{"compound": "orthorhombic LaGaO3", "method": "DFT-r2SCAN", "ρ [g/cm3]": 7.18, "energy relative to competing phases [meV/atom]": -15, "crystal binding energy relative to isolated atoms [eV per atom]": 6.00, "experiment": "density = 7.208 g/cm³ (perovskite, from unit-cell volume)"}
{"compound": "tetragonal Zn2GeSiP4", "space_group": "No. 82", "method": "r²SCAN+rVV10", "modulus of rigidity (G) [GPa]": 57, "modulus of elasticity [GPa]": 142}
{"compound": "Y2PtSe", "space_group": "P63/mmc", "method": "DFT-r2SCAN", "net spin moment [μB/atom]": 0.00}
{"compound": "orthorhombic zirconium indium nitride (Zr3InN)", "space_group": "No. 63", "method": "isotropic Eliashberg theory in r²SCAN", "isotropic Eliashberg T_c (r2SCAN, SOC-corrected where applicable) [K]": 0.0}
{"compound": "orthorhombic Ba3OTe2", "space_group": "No. 62", "method": "DFT-HSE06", "calculated E_g [eV]": 2.48}
{"compound": "orthorhombic strontium gold antimonide (Sr2Au3Sb)", "space_group": "No. 44", "method": "DFT-r2SCAN", "ρ [g/cm3]": 9.15, "energy relative to competing phases [meV/atom]": 39, "crystal binding energy relative to isolated atoms [eV per atom]": 3.58, "D(E_F) [per eV per atom]": 0.21}
{"compound": "monoclinic bismuth molybdenum oxide (BiMoO4)", "space_group": "No. 14", "system": "temperature: 300", "method": "Boltzmann equation in r²SCAN", "remark": "without scattering by spins", "average lattice thermal conductivity at 300 K from the Boltzmann transport equation with r2SCAN [W/mK]": 2.71, "minimum over directions of the r2SCAN lattice thermal conductivity (LTC) at 300 K [W/mK]": 2.05, "κ_ph anisotropy (most conductive over least conductive direction) at T = 300 K in r2SCAN": 1.57}
{"compound": "rhombohedral scandium bromide (ScBr)", "space_group": "No. 166", "system": "(0001)-oriented surface", "method": "r²SCAN+D4", "specific surface energy [J/m2]": 0.10}
{"compound": "hexagonal intermetallic Sc5Al4", "space_group": "No. 193", "method": "DFT-PBEsol", "net spin moment [μB/atom]": 0.00}
{"compound": "hexagonal Ra2Mn2Sb2O", "space_group": "No. 194", "method": "DFT-HSE06", "calculated lowest direct bandgap [eV]": 1.65}
{"compound": "BaSr4O5", "space_group": "C2/m", "method": "r²SCANh", "optical dielectric constant": 3.47, "lowest optical phonon frequency ω_opt(Γ) [1/cm]": 79, "highest Γ-point phonon frequency including LO–TO splitting [1/cm]": 473}
{"compound": "tetragonal intermetallic MnCo5Al4", "space_group": "No. 123", "method": "DFT-r2SCAN", "ρ [g/cm3]": 6.67, "energy relative to competing phases [meV/atom]": 16, "crystal binding energy relative to isolated atoms [eV per atom]": 4.57, "D(E_F) [per eV per atom]": 0.26}
{"compound": "La12Ni6Sb", "space_group": "Im-3", "system": "(211) surface, no spin", "method": "DFT-r2SCAN", "work function [eV]": 2.69}
{"compound": "tetragonal indium aluminum phosphide (In2AlP3)", "space_group": "No. 119", "method": "r²SCANh", "remark": "without LO-TO splitting", "highest phonon wavenumber at q = 0 (without LO–TO splitting) [1/cm]": 418}
{"compound": "orthorhombic aluminum molybdenum oxide (Al2Mo3O12)", "space_group": "No. 60", "method": "DFT-r2SCAN", "net spin moment [μB/atom]": 0.00}
{"compound": "rutile SnO2", "method": "r²SCANh", "atomic volume [Å³/atom]": 11.9, "experiment": "volume = 11.91 Å³/atom (diffraction)"}
{"compound": "tetragonal barium hafnium nitride (BaHfN2)", "space_group": "No. 129", "method": "ensemble Monte Carlo (on r²SCAN's valleys corrected by HSE06)", "(v_peak − v_d(2E_peak))/v_peak for electrons [%]": 31, "maximum electron drift velocity [10⁷ cm/s]": 2.05, "field E at which electron v_d reaches 90% of v_max [kV/cm]": 220, "electron mobility parallel to the electric field (Monte Carlo) [cm2/V·s]": 170, "threshold field E_th for peak electron velocity [kV/cm]": 330, "average energy per electron in an electric field of 100 kV/cm [eV]": 0.058}
{"compound": "BeGa2Te4", "space_group": "I-4", "method": "r²SCANh", "remark": "without LO-TO splitting", "highest phonon wavenumber at q = 0 (without LO–TO splitting) [1/cm]": 449}
{"compound": "Hg2CdSe3", "space_group": "Imm2", "system": "temperature: 300", "method": "Boltzmann equation in r²SCAN+rVV10", "mode-averaged phonon linewidth normalized by frequency at 300 K in r2SCAN with van der Waals corrections [%]": 10.1}
{"compound": "hexagonal lanthanum hafnium nitride (LaHf3N4)", "space_group": "No. 194", "method": "DFT-r2SCAN", "bulk modulus [GPa]": 215}
{"compound": "tetragonal lead indium telluride (Pb4InTe5)", "space_group": "No. 139", "method": "r²SCAN+rVV10", "transport spin polarization (negative if minority spins dominate) [%]": 0.00, "v_F (rms) [10⁵ m/s]": 6.85, "smallest unscreened plasma frequency for any polarisation direction [eV]": 1.29, "ρλ [10⁻¹⁶ Ω m²]": 75.7, "ρλ along the best axis [10⁻¹⁶ Ω m²]": 57.6, "resistivity–mean free path product along the least favorable axis [10⁻¹⁶ Ω m²]": 203.2}
{"compound": "orthorhombic calcium tin oxide (Ca2SnO4)", "space_group": "No. 55", "method": "r²SCAN with independent particles and HSE06's gap, at long wavelengths", "zero-frequency birefringence at the independent-particle level": 0.035, "independent-particle refractive index in the long-wavelength limit": 1.86}
{"compound": "trigonal yttrium bismuth selenide (Y3BiSe2)", "space_group": "No. 164", "method": "DFT-r2SCAN", "atomic volume [Å³/atom]": 26.3}
{"compound": "orthorhombic NbI2Cl2", "space_group": "No. 71", "method": "HSE06+D3", "heat of formation [eV per atom]": -1.01}